Calculated properties

Formula  Symmetry  System  Functional  Computed band gap [eV]  experiment
HgZn4Te5  I-4m2  -  HSE06  1.54  -
Cu2InAlS4  I-4  -  LDA  0.72  -
InScB2P4  I-42m  -  HSE06  0.62  -
orthorhombic SrCuO₂  Cmcm  under biaxial strain of -3% in the (010) plane, other dimensions fixed  PBEsol+DMFT  1.43  unstrained SrCuO2 (Cmcm): band gap 1.42 eV (single crystal, 300 K, polarized absorption)
tetragonal ordered AlP₀.₂Sb₀.₈  I4̄  under biaxial strain of +2.4% in the (001) plane, other dimensions fixed  DD-PBE0  1.59  -
tetragonal CaAgInSi₂  I4̄m2  -  HSE06  0.00  -
fluorite CaF₂  -  -2.25% strain along [111], no Poisson relaxation  evGW0@r2SCAN  11.38  unstrained CaF2 (fluorite, Fm-3m): band gap 12.0 eV
monoclinic YAgS₂  C2  at the lattice parameters of ScAgS₂  mBJ  1.53  -
cubic ZrSi₅N₈  F4̄3m  -  PBE0  5.27  -
Zn5S3Te2  R3m  -  HSE06  1.19  -
trigonal ordered In₀.₅Al₂.₅As₂Bi  P3m1  at the lattice parameters of InAl₅As₄Sb₂  HSE06  0.00  -
Sn2SiC  P3m1  +2% uniaxial strain along [0001], other dimensions held  r2SCAN  0.00  -